[LDA] TaRuFe2 in P4/mmm: calculated bandgap = 0.0 eV
[HSE06] Gd3Sn7 in Cmmm: average volume per atom = 26 Å^3/atom; vs experimental value: volume 25.91 Å³/atom (diffraction)
[PET-OMat-S (machine-learned potential)] Cu3AsSe4 in Pm: heat of formation = -0.1 eV atom⁻¹; vs experimental value: Cu3AsSe4 (I-42m): formation enthalpy -150 kJ/mol (at 298 K, by electromotive force measurements)
[SevenNet-0+D3(BJ) (machine-learned potential)] titanium dioxide in P63/mmc: average volume per atom = 25 Å^3/atom; vs experimental value: TiO2 (P42/mnm): volume 10.39 Å³/atom (diffraction)